Simulation summary

formula, space group, system, theory, result, measured
wurtzite CdTe, -, "+4.5% shear, axes [11-20] and [1-100]", r²SCAN, computed lowest direct bandgap 1.116 eV, "CdTe (P63mc): band gap = 1.47 eV (film, UV-Vis absorption)"
AlY2Si2, Immm, -1% biaxial strain parallel to (001), MS2, "near-Fermi-level density of states (DOS, window half-width ≈ 0.2 eV) 0.426 states/eV per atom", -
Cu3AsS4, P-43m, "+2.4% biaxial strain in the (001) plane, other dimensions held", HSE06, lowest zone-center optical phonon frequency (negative if imaginary) 64.42 cm-1, -
AuRbSe2, P4/mbm, -, r2SCAN+rVV10, computed band-gap energy 1.14 eV, -
GaZnRbBr6, P312, in the unit cell of RbZnInBr6, HSE06, computed lowest direct bandgap 3.644 eV, -
TiPdAl, P63/mmc, -, r2SCAN+rVV10, "near-Fermi-level density of states (DOS, window half-width ≈ 0.2 eV) 0.700 states/eV per atom", -
InSrCsI6, P312, -, HSE06, computed lowest direct bandgap 2.860 eV, -
ZnS, R3m, in the unit cell of ZnSe, r²SCAN, nearest-neighbor distance averaged over all atoms 2.451 Å; S-site bond length averaged over the 4 nearest neighbours 2.454 Å, -